First-principles data

Hf2Ge2SeS (P4mm) was studied in DFT (LDA) (remark: without LO-TO splitting), where its ω_max(Γ) equals 270 cm-1. Within PET-OMat-S (machine-learned potential), Ni5Cu (P4/mmm) (in the unit cell of Ni5Ag) (remark: without LO-TO splitting) is found to have an ω_max(Γ) of 240 cm-1. In3Al3P5Bi (Cm) was studied in DFT-PBEsol (remark: without LO-TO splitting), where its ω_max(Γ) equals 426 cm-1. Within r²SCAN+rVV10, hafnium diselenide (P6_3mc) (remark: without LO-TO splitting) is found to have an ω_max(Γ) of 232 cm-1. BaPb3S4 (Cmmm) was studied in DFT-r2SCAN (remark: without LO-TO splitting), where its ω_max(Γ) equals 251 cm-1. Within HISS, ScRuGa5 (P4/mmm) (remark: without LO-TO splitting) is found to have an ω_max(Γ) of 286 cm-1. Zr2Ir2BiSb (P-4m2) was studied in DFT-PBEsol (remark: without LO-TO splitting), where its ω_max(Γ) equals 226 cm-1. Within PET-OMAD-S+D3(BJ) (machine-learned potential), N2O (Pnma) (remark: without LO-TO splitting) is found to have an ω_max(Γ) of 2336 cm-1. molybdenum monoarsenide (P-6m2) (in the unit cell of MoP) was studied in PET-OMAD-S (machine-learned potential) (remark: without LO-TO splitting), where its ω_max(Γ) equals 375 cm-1. Within DFT (LDA), B2 PdAl (Pm-3m) (remark: without LO-TO splitting) is found to have an ω_max(Γ) of 243 cm-1. Measurements on CuGaSe2 (I-42d) find a highest zone-centre phonon of 257 cm⁻¹ (polarised infrared reflectivity). chalcopyrite copper gallium selenide was studied in DFT-PBEsol (remark: without LO-TO splitting), where its ω_max(Γ) equals 243 cm-1. MnAu2 (Immm) (in the unit cell of MnPt2) was studied in DFT-r2SCAN (remark: without LO-TO splitting), where its ω_max(Γ) equals 232 cm-1. Within DFT-PBEsol, In4Ga2P3As3 (Pmm2) (remark: without LO-TO splitting) is found to have an ω_max(Γ) of 333 cm-1. As measured, unstrained SnTe (rock salt, Fm-3m) has a zone-centre TO phonon of 3.2 meV, or 25.8 cm⁻¹ (4 K). rocksalt tin(II) telluride (Fm-3m) (uniaxial strain ε = +2% along [110]) was studied in DFT-PBEsol (remark: doubtful: the k-mesh, or the interpolation on it, may be too coarse; without LO-TO splitting), where its ω_max(Γ) equals 32 cm-1. silver zinc phosphate (I-4) was studied in PBEsol+U (remark: without LO-TO splitting), where its ω_max(Γ) equals 995 cm-1. Sr5SSe4 (I4/mmm) was studied in MACE-MPA-0 (machine-learned potential) (remark: without LO-TO splitting), where its ω_max(Γ) equals 212 cm-1. Within MACE-MPA-0 (machine-learned potential), SrPt2Hg3 (P6/mmm) (under +2.25% shear between [0001] and [11-20]) (remark: without LO-TO splitting) is found to have an ω_max(Γ) of 148 cm-1. Within DFT-r2SCAN, Zr3AgZn2 (P4/mmm) (under biaxial strain of -0.8% in the (001) plane) (remark: without LO-TO splitting) is found to have an ω_max(Γ) of 187 cm-1. In experiments on unstrained LiO (P63/mmc), the highest zone-centre phonon is 788 cm⁻¹ (powder, Raman). lithium peroxide (P4_2/mnm) (uniaxial strain ε = +0.8% along [100]) was studied in PET-OMat-S (machine-learned potential) (remark: without LO-TO splitting), where its ω_max(Γ) equals 842 cm-1. ZnAc2O4 (I4/mmm) was studied in DFT-PBEsol (remark: without LO-TO splitting), where its ω_max(Γ) equals 607 cm-1. Within DFT-r2SCAN, CdMg4S4Se (I-4m2) (under biaxial strain of -3% in the (110) plane) (remark: without LO-TO splitting) is found to have an ω_max(Γ) of 401 cm-1. Measurements on CeO2 (Fm-3m) find a highest zone-centre phonon of 464 cm⁻¹ (cubic fluorite, ceramic, 300 K, Raman scattering). ceria (cerium dioxide) was studied in DFT-HSE06 (remark: without LO-TO splitting), where its ω_max(Γ) equals 452 cm-1. Within DFT-r2SCAN, Pb3HgSTe3 (Amm2) (remark: without LO-TO splitting) is found to have an ω_max(Γ) of 198 cm-1. Within DFT (LDA), LiYSSe (R3m) (remark: without LO-TO splitting) is found to have an ω_max(Γ) of 296 cm-1.